Simulation summary

compound; space group; functional; result; observed
Ag₃Cu₃P₂S₈; P1; GW (G0W0 from r2SCAN); "calculated smallest valence-to-conduction band separation at the same k-point 2.44 eV; calculated SOC-corrected band gap 2.35 eV; calculated SOC-corrected minimum direct gap 2.43 eV"; Ag1.5Cu1.5PS4 (alloy, Pmn21): band gap = 2.37 eV (diffuse reflectance)
NbO₆Ra₂Yb; Fm-3m; hybrid DFT (HSE06); calculated smallest valence-to-conduction band separation at the same k-point 4.54 eV; -